DFT results

Q: What does EAM (force field) give for AlNi₈ (I4/mmm, No. 139)?
A: The volume is 11.4 Å³ per atom.

Q: What does DFT (PBEsol) give for Ni₃Co₄Ag (P3m1, No. 156)?
A: The volume is 11.2 Å³ per atom.

Q: What does DFT (r2SCAN) give for Sn₂Ni₃Cu₃ (Pm, No. 6) (+2.4% biaxial strain in the (010) plane)?
A: The volume is 13.5 Å³ per atom.

Task: estimate the PET-OMat-S (machine-learned potential) result for Ni₂Co₂RuSi₁₀ (R3m, No. 160) (at 12 GPa).
Answer: volume 12.6 Å³ per atom

Task: estimate the DFT (r2SCAN) result for Al₂TaO₄ (Imma, No. 74).
Answer: volume 10.2 Å³ per atom

Task: estimate the hybrid DFT (HSE06) result for Li5NBr2 (Immm).
Answer: volume 17.1 Å³ per atom

Task: estimate the hybrid DFT (HSE06) result for PbMnSb₂O₈ (Cmmm, No. 65).
Answer: volume 12.6 Å³ per atom

Task: estimate the r²SCAN+D3(BJ) result for C₈H₆Se₂ (P2₁/c, No. 14) (at 4 GPa).
Answer: volume 10.0 Å³ per atom

Q: What does r²SCAN+rVV10 give for manganese(II) perrhenate (MnRe₂O₈) (P3̄m1, No. 164) (+0.5% biaxial strain in the (0001) plane) (remark: not the ground state)?
A: The volume is 15.7 Å³ per atom.

Task: estimate the rVV10 result for C₆H₃I₂NSe₃ (P1̄, No. 2) (+3% uniaxial strain along [010]).
Answer: volume 18.2 Å³ per atom

Q: What does DFT (r2SCAN) give for NiCaO₂ (P4/mmm, No. 123) (at 8 GPa)?
A: The volume is 10.7 Å³ per atom.

Task: estimate the DFT (r2SCAN) result for CSi₄ (Imm2, No. 44).
Answer: volume 15.6 Å³ per atom

Q: What does DFT (r2SCAN) give for SrTiSb (I4/mmm)?
A: The volume is 27.7 Å³ per atom.

Task: estimate the DFT (r2SCAN) result for Al₂CuNi (Imm2, No. 44) (+3% biaxial strain in the (001) plane).
Answer: volume 13.1 Å³ per atom

Task: estimate the PET-OMat-S (machine-learned potential) result for AlNi₄Sc₂Si₃ (P4̄m2, No. 115).
Answer: volume 14.1 Å³ per atom

Task: estimate the PET-MAD-S 1.6 (machine-learned potential) result for stannite ZnCu₂SiTe₄ (I4̄2m, No. 121) (-3% uniaxial strain along [110]).
Answer: volume 26.3 Å³ per atom

Task: estimate the MACE-MPA-0 (machine-learned potential) result for Al₃Sc₆Cd₂Mg (C2/m, No. 12).
Answer: volume 20.9 Å³ per atom

Task: estimate the DFT (PBEsol) result for NbTiSc₂Ge₂ (P4̄m2, No. 115) (-3% biaxial strain in the (001) plane).
Answer: volume 17.4 Å³ per atom

Task: estimate the DFT (PBEsol) result for CuNb₅ (P4/mmm, No. 123).
Answer: volume 16.5 Å³ per atom

Q: What does DFT (r2SCAN) give for Ti₂WHfSi₄ (Pmm2, No. 25) (at 3 GPa)?
A: The volume is 15.2 Å³ per atom.

Q: What does OFR2 give for epsilon-dititanium nitride (-4.5% uniaxial strain along [001])?
A: The volume is 11.9 Å³ per atom.
Experimentally, unstrained Ti2N (P42/mnm) has a volume of 12.37 Å³/atom (diffraction).

Task: estimate the DFT (LDA) result for antiperovskite InSc₃N (+1.5% uniaxial strain along [001]).
Answer: volume 16.8 Å³ per atom
Measurements on unstrained InSc3N (Pm-3m) find a volume of 17.60 Å³/atom (diffraction).

Q: What does DFT (r2SCAN) give for Au₂Ba₄O (P2₁/m, No. 11)?
A: The volume is 37.5 Å³ per atom.

Task: estimate the DFT (PBEsol) result for PtHf₃ (Cmcm, No. 63).
Answer: volume 20.0 Å³ per atom